r²SCAN predicts that CoNi3 (I4/mmm) has a density of states within about 0.2 eV of the Fermi energy of 1.148 states/eV per atom, a mean Fermi velocity ⟨vF⟩ of 2.841 10⁵ m/s, a spin polarization P close to the Fermi level of -76.05 % and a maximum atom-resolved spin moment of 1.957 Bohr magnetons. Experiment gives CoNi3 (alloy, Fm-3m) an ordered moment of 1.9 μB (for Co, neutron diffuse scattering).